Task: estimate the DFT-LDA result for the (0 1 0) surface of monoclinic N4 Ti3 Zr1 in C2/m (6.1 Å film).
Answer: vacuum work function 3.54 eV

Q: What does DFT-LDA give for the (010) surface of Ni2GeSi in Pmc21 (17.2 Å film)?
A: The vacuum work function is 4.67 eV.

Task: estimate the DFT (PBEsol) result for the (1 0 0) surface of tetragonal BaNi<sub>2</sub>As<sub>2</sub> in I4/mmm (12.2 Å film).
Answer: vacuum work function 3.69 eV

Q: What does PBE+D3(BJ) give for a 2D slab of orthorhombic Mo1 Te4 W1 in Pmn2<sub>1</sub> (2 layers)?
A: The vacuum work function is 4.44 eV.

Experimentally, TaSe2 (P63/mmc) has a work function of 5.5 eV (film, 4 layers, in-situ ultraviolet photoemission).
Task: estimate the DFT-LDA result for a 2D slab of 4Hc-TaSe<sub>2</sub> in P6<sub>3</sub>mc (4 layers).
Answer: vacuum work function 5.69 eV

Task: estimate the DFT (PBEsol) result for the (11-20) surface of trigonal Al6 Cu1 Ni2 Pt1 in P3m1 (6.1 Å film).
Answer: vacuum work function 4.74 eV

Task: estimate the DFT-LDA result for the (0 1 0) surface of orthorhombic Si1 Ti1 in Cmmm (12.5 Å film).
Answer: vacuum work function 3.84 eV

Q: What does PBE+rVV10L give for a Se-for-As substitution (6-fold site) in a sheet of As2 Te3 (1 in 12)?
A: The vacuum work function is 4.11 eV.

Q: What does DFT (PBE) give for a slab cut parallel to the (110) plane of Ni1 Pt1 (about 12 Å thick ({100} on the underlying cubic axes), with Fe for the outermost Pt)?
A: The vacuum work function is 4.53 eV.

Q: What does DFT (PBE) give for the (11-20) surface of CuZn in R-3m (6.6 Å film)?
A: The vacuum work function is 4.25 eV.

Q: What does DFT (PBE) give for the (0 1 0) surface of orthorhombic O4 V1 W1 in Cmmm (13.7 Å film)?
A: The vacuum work function is 4.96 eV.

Task: estimate the DFT (PBE) result for the (0 0 1) surface of tetragonal Ag2 Sc1 in I4/mmm (4.5 Å film).
Answer: vacuum work function 4.18 eV

Task: estimate the rev-vdW-DF2 result for a 2D slab of hexagonal As1 B1 in P6<sub>3</sub>/mmc (4 layers).
Answer: vacuum work function 5.13 eV

Task: estimate the r2SCAN meta-GGA result for the (001) surface of PtGa in P213 (9.9 Å film).
Answer: vacuum work function 4.66 eV

Q: What does DFT (PBE) give for a Re-for-Mo substitution in a sheet of Mo1 S2 (8.33% Re)?
A: The vacuum work function is 4.08 eV.

Q: What does DFT-LDA give for a 2D slab of rhombohedral Br2 Pd1 in R-3m (3 layers)?
A: The vacuum work function is 5.68 eV.

Task: estimate the DFT (PBE) result for an I-for-Te substitution (site 3 of 3) in a sheet of Hf2 S3 Te3 (under +1% of biaxial strain in its plane, 1 in 12).
Answer: vacuum work function 4.84 eV

Task: estimate the HSE06 hybrid DFT result for the (0 0 1) surface of naquite (FeSi) (6.6 Å film) (remark: doubtful).
Answer: vacuum work function 4.19 eV

Q: What does PBE+D3(BJ) give for a 2D slab of monoclinic Hf1 Se4 V1 in P2/m (1 layer)?
A: The vacuum work function is 5.36 eV.

Q: What does WC give for the (1 1 0) surface of Heusler LiPd<sub>2</sub>Ge (4.2 Å film)?
A: The vacuum work function is 4.05 eV.

Task: estimate the DFT (PBEsol) result for the (11-20) surface of hexagonal N2 Nb1 Zr1 in P-6m2 (4.6 Å film).
Answer: vacuum work function 3.71 eV

Task: estimate the DFT-LDA result for a 2D slab of monoclinic Fe1 Nb1 Se4 in Cm (1 layer).
Answer: vacuum work function 4.97 eV

Q: What does DFT (PBE) give for the (100) surface of Nb4CN2 in I-4m2 (8.8 Å film)?
A: The vacuum work function is 3.02 eV.

Task: estimate the DFT-LDA result for the (010) surface of TiPdSi2 in P21/m (5.3 Å film).
Answer: vacuum work function 4.53 eV